Simulation summary

With DFT-PBEsol, we obtain for monoclinic Fe2Co3Al [C2/m, #12] a density of states within about 0.2 eV of the Fermi level of 0.768 states/eV per atom, a spin polarisation near the Fermi level of -45.31 % and a largest spin moment on one atom of 2.494 μB.
With DFT-PBEsol, we obtain for LuAgMo2O8 [P-3m1] (at 15 GPa) a volume of 13.6 Å³/atom.
With DFT-r2SCAN, we obtain for hexagonal Zr3In [P6_3/mmc, #194] (using the Ti3In cell parameters) a reflectance at 589 nm of 59.38 %, a refractive index at 589 nm of 3.196, an extinction coefficient at 589 nm of 3.724, a refractive index at 193 nm of 1.468 and an extinction coefficient at 193 nm of 1.932.
With SevenNet-l3i5 (machine-learned potential), we obtain for CsSrCaO6Br [R3] (remark: without LO-TO splitting) a highest zone-center phonon frequency of 576 cm-1.
Calculations on NCl [P-1] with DFT-HSE06 yield a theoretical smallest direct gap of 4.546 eV.
With DFT-HSE06, we obtain for triclinic Mg2V2O7 a volume of 12.2 Å³/atom. In experiments on it, the volume is 12.13 Å³/atom (diffraction).
With DFT-PBEsol, we obtain for hexagonal HfCuPb [P6_3/mmc, #194] (using the HfCuSn cell parameters) a theoretical band gap of 0.00 eV.
With MACE-MPA-0 (machine-learned potential), we obtain for trigonal LaAu2CdGa2 [P-3m1, #164] (+3% [0001] uniaxial strain, lateral dimensions fixed) an energy relative to the unstrained cell of 5.249 meV/atom and a uniaxial stress, positive in tension of 2.444 GPa.
With DFT-PBEsol, we obtain for hexagonal MgTiTe2 [P6_3/mmc, #194] a lowest optical phonon at the zone centre (negative if imaginary) of 56.20 cm⁻¹.
Calculations on CoRhPtNi [Pmmm] with LDA+SOC yield a net magnetic moment of 0.77 μB/atom.
Calculations on orthorhombic SnGe3Se4 [Pmmm, #47] with DFT-PBEsol yield a reflectance at 589 nm of 72.69 %, a refractive index at 589 nm of 4.446, an extinction coefficient at 589 nm of 5.955, a refractive index at 193 nm of 1.273 and an extinction coefficient at 193 nm of 1.582.
With DFT (LDA), we obtain for orthorhombic Mn3HgS4 [Pmm2, #25] (using the Cd3HgS4 cell parameters) a largest spin moment on one atom of 4.298 μB.
With TM, we obtain for hexagonal ReO3 [P6/mmm, #191] a density of states within about 0.2 eV of the Fermi level of 0.207 states/eV per atom and a mean Fermi velocity of 7.118 10⁵ m/s.
Calculations on monoclinic Ba2Sc2O5 [P2_1/c, #14] with DFT (LDA) yield a mean electron effective mass of 0.49 m_e.
Calculations on PuRu2Si2 [Fmmm] (+3.6% biaxial strain in the (001) plane) with DFT-PBEsol (remark: not the ground state) yield a lattice constant a of 5.994 Å, a lattice constant b of 6.017 Å, a lattice constant c of 9.361 Å, a density of 9.884 g/cm³, a mean distance to the nearest neighbour of 2.547 Å and a shortest distance from Pu to its first shell of neighbours of 3.160 Å.
Calculations on monoclinic Pb6S2SeTe3 [C2/m, #12] (+1.5% (001) biaxial strain, out-of-plane dimension fixed) with MN12-SX yield an onset of strong absorption (10 per μm) of 2.037 eV, a reflectance at 589 nm of 48.85 %, a refractive index at 589 nm of 5.567, an extinction coefficient at 589 nm of 0.636, a refractive index at 193 nm of 0.779 and an extinction coefficient at 193 nm of 1.577.
With DFT-r2SCAN, we obtain for La2Nb2O7 [C2/m] (remark: doubtful: the gap is so narrow that the bands may be crossed or inverted) a theoretical band gap of 0.04 eV.
With DFT-r2SCAN, we obtain for triclinic CuAlS2 [P1, #1] a median energy of the optical transitions of 6.523 eV and an energy relative to the I-42d order of 60.20 meV/atom.
Calculations on Ti2Ni5 [R-3m] with DFT-PBEsol yield a net magnetic moment of 0.29 μB/atom.
With DFT-r2SCAN, we obtain for scheelite-type LuVO4 [I4_1/a, #88] (+2.4% [100] uniaxial strain, lateral dimensions fixed) an energy relative to the unstrained cell of 4.784 meV/atom and a uniaxial stress, positive in tension of 6.282 GPa.
With DFT-PBEsol, we obtain for cubic Na9AsTe3 [Pm-3m, #221] a shear modulus (Hill average) of 13.13 GPa, a Young's modulus (Hill average) of 32.66 GPa, an elastic constant C11 of 33.57 GPa, an elastic constant C12 of 15.09 GPa and an elastic constant C44 of 16.61 GPa.
With DFT-r2SCAN, we obtain for titanite-type CaGe2O5 [C2/c] (+2.4% biaxial strain in the (100) plane) a longest distance from O to its first shell of neighbours of 1.975 Å and a strain normal to the (100) plane of -1.081 %.
With DFT-r2SCAN, we obtain for trigonal Li2ThBi2 [P-3m1, #164] an elastic Debye temperature of 192.7 K.
With DFT-HSE06, we obtain for monteponite (CdO) ((001)-plane biaxial strain: +2%) a volume of 13.3 Å³/atom. Experimentally, unstrained CdO (Fm-3m) has a volume of 12.95 Å³/atom (diffraction).
Calculations on orthorhombic W3MoS8 [Imm2, #44] (-3% (010) biaxial strain, out-of-plane dimension fixed) with DFT (LDA) yield a hole mass (harmonic mean over directions) of 0.817 m_e.
Calculations on monoclinic C2H12B2N2 [P2_1/c, #14] (under 6 GPa pressure) with PET-OMAD-S+D3(BJ) (machine-learned potential) yield a volume of 5.6 Å³/atom. When C2H12B2N2 (P21/c) at ambient pressure is measured, the volume is 7.55 Å³/atom (100 K, diffraction).
Calculations on trigonal Ni2AuSn2 [P3m1, #156] with PET-OMat-S (machine-learned potential) yield a formation energy of -0.20 eV/atom.
With DFT-HSE06, we obtain for monoclinic Ba2Zn2Pb [C2/c, #15] a theoretical band gap of 0.00 eV.
With DFT-r2SCAN, we obtain for LuCu2Ni2In [P-4m2] a formation energy of -0.34 eV/atom.
Calculations on tetragonal MgAg2Sn [P4/mmm, #123] with DFT-HSE06 (remark: doubtful) yield a mean Fermi velocity of 11.76 10⁵ m/s.
With r2SCAN+D3(BJ), we obtain for monoclinic C4H6P10 [P2_1/c, #14] a formation energy of 0.29 eV/atom.
Calculations on Ni2SiO4 [Fd-3m] (at 20 GPa) with DFT-HSE06 yield a mean electron effective mass of 1.26 m_e.